Computed values

When Ag1 Al2 Ca6 [#71] is calculated with r²SCAN, the volume per atom is 32.3 Å3/atom.

We ran r²SCAN on PrAuIn [P-62m] and found that its volume per atom is 24.7 Å3/atom. In the lab, it shows a volume of 23.93 Å³/atom (diffraction).